Simulation summary

DFT-r2SCAN gives strontium tin telluride (Sr₃SnTe₄) in #25 a volume per atom of 37.0 Å^3/atom.
DFT-PBEsol predicts that Zr2Pd3NiAl2 in P3m1 has a volume per atom of 16.2 Å^3/atom.
DFT-r2SCAN predicts that ytterbium tantalate in #13 has a volume per atom of 11.8 Å^3/atom. Experimentally, it has a volume of 11.96 Å³/atom (diffraction).
PET-OMat-S+D3(BJ) (machine-learned potential) gives InGaAl₄P₂Sb₄ in #8 a volume per atom of 26.7 Å^3/atom.
DFT-r2SCAN gives potassium dichloroiodate in #194 a volume per atom of 41.6 Å^3/atom. Measurements on KICl2 (P21/c) find a volume of 33.47 Å³/atom (diffraction).
PET-MAD-S 1.6 (machine-learned potential) gives intermetallic Ca₂Ag₂Al₃Ga₃ in #5 a volume per atom of 19.9 Å^3/atom.
PET-OMat-S (machine-learned potential) gives intermetallic Fe₅MnCoNi₅ in #8 a volume per atom of 11.2 Å^3/atom.
DFT-r2SCAN predicts that Mo2WPt6Cu3 in Cmmm has a volume per atom of 14.3 Å^3/atom.
DFT-r2SCAN predicts that Sb₃Te₂Se₂ in #12 has a volume per atom of 31.6 Å^3/atom.
HSE06+D3 predicts that zirconium platinum selenide (Zr₃Pt₂Se₁₀) in #12 has a volume per atom of 24.6 Å^3/atom.
DFT-r2SCAN gives Al₂Ga₂Se₄TeS in #1 a volume per atom of 28.2 Å^3/atom.
PET-OMAD-S (machine-learned potential) predicts that intermetallic ScHfBi in #129 has a volume per atom of 23.4 Å^3/atom.
DFT-r2SCAN gives potassium platinum telluride (K₂PtTe₂) in #71 a volume per atom of 32.7 Å^3/atom.
EAM (force field) predicts that intermetallic FePd₄ in #87 has a volume per atom of 14.1 Å^3/atom.
DFT-r2SCAN gives Ba₂Ni₂As₂N in #2 a volume per atom of 21.1 Å^3/atom.
optPBE-vdW predicts that TaRu in P4/mmm has a volume per atom of 16.1 Å^3/atom. In experiments on it, the volume is 15.96 Å³/atom (diffraction).
DFT-PBEsol predicts that intermetallic ScNi₄Au in #216 has a volume per atom of 12.7 Å^3/atom.
PET-OMat-S (machine-learned potential) predicts that intermetallic Sc₂Zn₂Sn in #12 has a volume per atom of 19.5 Å^3/atom.
DFT-PBEsol gives titanium iridium germanide (Ti₂IrGe₂) in #12 a volume per atom of 15.8 Å^3/atom.
rev-vdW-DF2 gives HfZrTi₂S₄Se₄ in #12 a volume per atom of 21.7 Å^3/atom.
PET-MAD-S 1.6 (machine-learned potential) predicts that lanthanum copper silicide (La₂Cu₃Si) in #194 has a volume per atom of 18.1 Å^3/atom.
DFT-r2SCAN predicts that Si₂GeN₄ in #11 has a volume per atom of 11.0 Å^3/atom.
PET-OMAD-S (machine-learned potential) predicts that magnesium silicide in #225 has a volume per atom of 21.1 Å^3/atom. When it is measured, the volume is 21.34 Å³/atom (diffraction).
DFT-HSE06 predicts that calcium magnesium oxide (CaMgO₄) in #14 has a volume per atom of 11.1 Å^3/atom.